DFT results

VNb2 in I4/mmm, tetragonal; DFT-HSE06; average volume per atom 16 A^3/atom
TiTa3Si2 in Fmm2, orthorhombic; DFT-HSE06; average volume per atom 16 A^3/atom
CuCdAlS3 in Cm, monoclinic; DFT-PBEsol; average volume per atom 20 A^3/atom
Ti4TaPd3 in P4/mmm, tetragonal; HISS; average volume per atom 16 A^3/atom
CsLiSnBr4Cl2 in C2, -2% biaxial strain in the (001) plane; DFT-r2SCAN; average volume per atom 35 A^3/atom
Ca2SCl2 in P-3m1, trigonal; PET-OMat-S+D3(BJ) (machine-learned potential); average volume per atom 25 A^3/atom
In2GaP3 in I-4m2, at 1 GPa; PET-OMat-S (machine-learned potential); average volume per atom 24 A^3/atom
BaMgO2 in P3121, trigonal; DFT-PBEsol; average volume per atom 17 A^3/atom
HfZn in Pm-3m, cubic; SevenNet-l3i5 (machine-learned potential); average volume per atom 18 A^3/atom
Ba3WO6 in R-3, rhombohedral; DFT-r2SCAN; average volume per atom 18 A^3/atom
SrHfPt2 in Cmmm, orthorhombic; DFT-HSE06; average volume per atom 22 A^3/atom
ordered Cs0.5K0.5MgSb0.25As0.75 in I4mm, tetragonal, +1.5% biaxial strain in the (001) plane; PBEsol+D3(BJ); average volume per atom 29 A^3/atom
KAg2PS4 in I-42m, tetragonal; r2SCAN+D4; average volume per atom 22 A^3/atom [lab value: volume 22.56 Å³/atom (diffraction)]
Hg3STeSe in P21, monoclinic; r2SCAN+rVV10; average volume per atom 30 A^3/atom
Sr2Co3O5 in Immm, orthorhombic; HISS (remark: doubtful: it relaxed to a cell whose proportions differ from the given one's by over 8%); average volume per atom 13 A^3/atom
WP4 in C2/c, monoclinic; DFT-PBEsol; average volume per atom 16 A^3/atom